Calculated properties

Task: estimate the MACE-MPA-0 (machine-learned potential) result for AlAs<sub>7</sub>In<sub>6</sub> (Cm, no. 8) (-1.6% uniaxial strain along [100]).
Answer: cell volume per atom 28.6 Å³ per atom

Q: What does PET-OMat-S+D3(BJ) (machine-learned potential) give for Mg<sub>6</sub>SSe<sub>3</sub>Te<sub>2</sub> (P3m1, no. 156)?
A: The cell volume per atom is 27.4 Å³ per atom.

Task: estimate the r2SCAN+rVV10 result for MoS<sub>8</sub>W<sub>3</sub> (Imm2, no. 44) (-1% biaxial strain in the (010) plane).
Answer: cell volume per atom 17.8 Å³ per atom

Task: estimate the MACE-MPA-0 (machine-learned potential) result for Ca2TiRuO6 (Pmm2).
Answer: cell volume per atom 12.1 Å³ per atom

Task: estimate the SevenNet-0 (machine-learned potential) result for NaNbO<sub>2</sub>S (P4/mmm, no. 123) (at 15 GPa).
Answer: cell volume per atom 14.4 Å³ per atom

Q: What does MS2 give for SeZn?
A: The cell volume per atom is 22.6 Å³ per atom.
As measured, SeZn (F-43m) has a volume of 22.76 Å³/atom (diffraction).

Task: estimate the Stillinger-Weber (force field) result for CdSSeZn (R3m, no. 160) (+1% biaxial strain in the (0001) plane).
Answer: cell volume per atom 23.9 Å³ per atom

Q: What does rev-vdW-DF2 give for GaGe2SbTe5 (P3m1)?
A: The cell volume per atom is 28.4 Å³ per atom.

Q: What does PBEsol give for MgTiO3 (C2/m)?
A: The cell volume per atom is 11.5 Å³ per atom.
When MgTiO3 (R-3) is measured, the volume is 10.25 Å³/atom (diffraction).

Q: What does PET-OMAD-S+D3(BJ) (machine-learned potential) give for Al<sub>2</sub>As<sub>3</sub>Ga (Imm2, no. 44) (at 4.5 GPa)?
A: The cell volume per atom is 21.0 Å³ per atom.

Task: estimate the MACE-MPA-0 (machine-learned potential) result for CNNbZr (R3m, no. 160) (at 5 GPa).
Answer: cell volume per atom 11.6 Å³ per atom

Q: What does MACE-MPA-0 (machine-learned potential) give for Co<sub>4</sub>CrTi (F-43m, no. 216) (-1.5% biaxial strain in the (001) plane)?
A: The cell volume per atom is 12.1 Å³ per atom.

Task: estimate the r2SCAN+D3(BJ) result for β-I<sub>3</sub>In (-1.5% biaxial strain in the (001) plane).
Answer: cell volume per atom 43.4 Å³ per atom

Task: estimate the PET-OMat-S+D3(BJ) (machine-learned potential) result for BGaP<sub>2</sub> (R3m, no. 160) (-3% biaxial strain in the (0001) plane).
Answer: cell volume per atom 14.8 Å³ per atom

Task: estimate the PET-OMAD-S+D3(BJ) (machine-learned potential) result for Ga<sub>4</sub>SSe<sub>2</sub>Te (P3m1, no. 156) (P3m1 order with 12% unlike pairs).
Answer: cell volume per atom 23.5 Å³ per atom

Task: estimate the PBEsol result for Pb<sub>5</sub>SSe<sub>2</sub>Te<sub>2</sub> (R3m, no. 160).
Answer: cell volume per atom 29.7 Å³ per atom